Simulation summary

Crystal	Symmetry	System	Method	Computed band gap [eV]	observed
infinite-layer SrCuO2	-	-	LAK	0.00	SrCuO2 (Cmcm): band gap = 1.42 eV (single crystal, 300 K, polarized absorption)
ordered In0.5Al0.5P	P-4m2	+1.5% biaxial strain in the (100) plane	LDA+SOC	1.09	In0.5Al0.5P (zincblende random alloy, F-43m): smallest direct gap = 2.6 eV (film, low-temperature optical absorption)
RbKS5	Cm	on the lattice of RbKSe5	DFT (r2SCAN)	1.61	-
RbKCu2Se2	P-3m1	-	DFT (r2SCAN)	0.57	-